Simulation summary

crystal & space group & system & measured & theory & remark & result \\
\hline
InGa$_2$AlO$_6$ & Cm, no. 8 & - & - & GGA-PBE & - & volume 11.6 Å³/atom \\
Sc5InN6 & P2/m & +2.4% biaxial strain in the (001) plane, other dimensions held & - & r²SCAN & - & mean electron mass 0.34 m_e \\
CaFe2HfO6 & R32 & - & - & WC & - & net moment 0.62 μB/atom \\
WMoSe$_6$ & P4mm, no. 99 & - & - & GGA-PBEsol & - & energy of formation 0.20 eV/atom \\
MnFeNi$_6$ & P4/mmm, no. 123 & -2.25% biaxial strain in the (110) plane & - & GGA-PBEsol & - & density of states within about 0.4 eV of the Fermi level 0.908 states/eV per atom; spin polarisation near the Fermi level -15.93 %; largest spin moment on one atom 3.083 μB; mean in-plane stress, positive in tension -10.07 GPa \\
Hf$_4$Si$_3$Ge & Cmmm, no. 65 & - & - & DFT-LDA & - & calculated band gap 0.00 eV \\
YSc2GaN4 & C2/m & - & - & PET-MAD-S 1.6 (machine-learned potential) & - & energy of formation -1.57 eV/atom \\
ThCr2Si2-type SrPd$_2$Sb$_2$ & - & - & - & GGA-PBEsol & - & volume 23.2 Å³/atom \\
GaSb & P63mc & on the lattice of InSb & - & GGA-PBE & - & mean distance to the nearest neighbour 2.868 Å; mean distance from the Ga site to its 4 nearest neighbours 2.873 Å \\
Li$_2$TaNbO$_6$ & R3, no. 146 & +2.25% biaxial strain in the (10-10) plane & - & RPBE & - & energy relative to the unstrained cell 4.859 meV/atom; mean in-plane stress, positive in tension 2.713 GPa \\
InBAl2P4 & Pmm2 & - & - & GGA-PBEsol & - & density 3.333 g/cm³; mean distance to the nearest neighbour 2.197 Å; lattice constant a 3.709 Å; lattice constant b 7.600 Å; lattice constant c 5.364 Å; mean distance from the B site to its 4 nearest neighbours 2.061 Å \\
Pb$_4$S$_2$SeTe & Cmmm, no. 65 & - & - & AM05 & doubtful: so small a gap may close between the k-points & calculated band gap 0.06 eV \\
4H-SiC & P63mc & - & - & r²SCAN & doubtful: it includes the strain energy of another functional's geometry & energy relative to the P3m1 structure -512.7 meV/atom \\
AgCuCl$_2$ & P3m1, no. 156 & +2.4% biaxial strain in the (0001) plane & - & AM05 & without LO-TO splitting & top optical phonon 237 cm-1 \\
rhombohedral BaTiO$_3$ & - & +0.8% biaxial strain in the (0001) plane & - & GGA-PBE & - & energy relative to the unstrained cell 1.309 meV/atom; mean in-plane stress, positive in tension 2.095 GPa \\
bcc Co & - & - & Co (Im-3m): ordered moment = 1.7 μB (film, for Co) & DFT-LDA & - & density of states within about 0.2 eV of the Fermi level 1.558 states/eV per atom; mean Fermi velocity 2.935 10⁵ m/s; spin polarisation near the Fermi level -79.88 %; largest spin moment on one atom 1.627 μB \\
YAlO$_3$ & R32, no. 155 & - & YAlO3 (perovskite, Pnma): formation enthalpy = -1813.4 kJ/mol (298 K) & DFT-LDA & doubtful: it includes the strain energy of another functional's geometry & energy of formation -3.47 eV/atom \\
Ta$_3$Nb$_3$Si$_4$ & Amm2, no. 38 & -0.8% biaxial strain in the (001) plane & - & GGA-PBE & - & longest distance from Ta to its first shell of neighbours 2.681 Å; strain normal to the (001) plane 0.604 % \\
bcc Ni & - & - & Ni (Fm-3m): ordered moment = 0.62 μB (for Ni, neutron scattering) & GGA-PBE & - & density of states within about 0.2 eV of the Fermi level 1.641 states/eV per atom; mean Fermi velocity 2.681 10⁵ m/s; spin polarisation near the Fermi level -68.69 %; largest spin moment on one atom 0.577 μB \\
fcc Li & - & - & volume = 21.35 Å³/atom (diffraction) & MS2 & - & volume 19.9 Å³/atom \\
Al$_2$SeS & - & nanosheet, +0.75% biaxial strain in its plane & - & GGA-PBEsol & - & calculated band gap 1.95 eV \\
HfZr$_3$O$_8$ & C2/m, no. 12 & - & - & PBE0@PBE & - & calculated smallest direct gap 6.399 eV \\
Ti$_4$C$_3$N & Pm$\bar{3}$m, no. 221 & -1.5% uniaxial strain along [001] & - & PET-MAD-S 1.6 (machine-learned potential) & - & energy relative to the unstrained cell 3.616 meV/atom; uniaxial stress, positive in tension -7.862 GPa \\
CsReS4 & I41/amd & - & - & GGA-PBEsol & - & lowest optical phonon at the zone centre (negative if imaginary) -39.57 cm⁻¹ \\
MoReS$_4$ & P$\bar{3}$m1, no. 164 & at 2 GPa & - & LDA (VWN) & - & density of states within about 0.4 eV of the Fermi level 0.434 states/eV per atom \\
MnO$_2$ & Pnnm, no. 58 & - & - & rev-vdW-DF2 & - & net moment 0.00 μB/atom \\
TlAlPAs & R3m & - & - & GGA-PBEsol & - & energy of formation -0.12 eV/atom \\
YAlN$_2$ & P4/mmm, no. 123 & - & - & LAK & - & hole mass (harmonic mean over directions) 0.296 m_e \\
FeNi$_2$ & Fd$\bar{3}$m, no. 227 & - & FeNi2 (alloy, Fm-3m): saturation moment per atom = 1.444 μB (2 K, SQUID) & GGA-PBEsol & - & net moment 1.38 μB/atom \\
trigonal Te & P3$_1$21, no. 152 & -1.5% uniaxial strain along [11-20] & - & PBE+D3(BJ) & - & energy relative to the unstrained cell 0.807 meV/atom; uniaxial stress, positive in tension -0.551 GPa \\
beta-Ga$_2$O$_3$ & C2/m, no. 12 & +2.4% biaxial strain in the (001) plane & - & MACE-MPA-0+D3(BJ) (machine-learned potential) & - & energy relative to the unstrained cell 12.11 meV/atom; mean in-plane stress, positive in tension 7.356 GPa \\
CrSBr & - & sheet & - & DFT-LDA & - & net moment 1.00 μB/atom \\